First-principles data

- B3 MgSe: HSE average volume per atom 26 Å^3/atom
- CaCu4In2Sn in R-3m, #166: HSE03 average volume per atom 20 Å^3/atom
- Nd2CuO4 in I4/mmm, #139, at p = 6 GPa: PBEsol+SOC DOS near EF (about ±0.2 eV) 1.417 states/eV per atom, max. atomic spin moment ms 2.654 μ_B, largest orbital moment magnitude on any atom 2.094 μ_B [measured: Nd2CuO4 (I4/mmm) at ambient pressure: ordered moment = 1.3 μB (for Nd, 0.4 K, neutron diffraction)]
- Ga4BPAs4 in Imm2, #44, (100) in-plane biaxial strain of -1%: GW (G₀W₀@r2SCAN) calculated smallest direct gap 0.868 eV
- Hf3TiTa4Si4 in Amm2, #38, -1% [010] uniaxial strain: DFT-LDA DOS near EF (about ±0.4 eV) 0.512 states/eV per atom
- InGa6N4As3 in R3m: r2SCAN+SOC DOS near EF (about ±0.4 eV) 0.089 states/eV per atom
- Mn2ZnC in R-3m, #166: r²SCAN formation energy per atom -0.1 eV atom⁻¹
- MgHgSe2 in R3m: HSE calculated energy band gap 1.1 eV
- WHfS2Se2 in P3m1, #156: SCAN (remark: doubtful: it includes the strain energy of another functional's geometry) formation energy per atom -1.0 eV atom⁻¹
- C2N2Te3 in Pnma, at 2 GPa: GW (G₀W₀@r2SCAN) calculated energy band gap 2.7 eV
- MnNi6Hg in P-6m2, #187, at the lattice parameters of MnNi6Zn: r²SCAN DOS near EF (about ±0.2 eV) 0.725 states/eV per atom, degree of spin polarisation around EF -55.15 %, max. atomic spin moment ms 3.659 μ_B
- Pt2PdFe9 in P4/mmm, #123, -1% [001] uniaxial strain: PET-OMat-S (machine-learned potential) E_strain 0.051 meV atom⁻¹, σ (uniaxial, tension positive) -0.184 GPa
- Ni8N in Fm-3m: MACE-MPA-0 (machine-learned potential) bulk modulus B0 222 GPa
- ZrFeRu4 in F-43m, #216: SevenNet-0 (machine-learned potential) lowest zone-centre optic mode frequency (negative when imaginary) 53.26 cm^-1
- CoPtCu6 in P-6m2, #187: HSE formation energy per atom -0.1 eV atom⁻¹
- AgAlGeS4 in I-4, +2% uniaxial strain along [001], other dimensions held: TASK E_onset (α = 10 μm⁻¹) 3.343 eV, optical reflectivity at a wavelength of 589 nm 16.21 %, optical constant n at 589 nm 2.348, extinction coefficient k at 589 nm 0.000, optical constant n at 193 nm 2.596, extinction coefficient k at 193 nm 1.381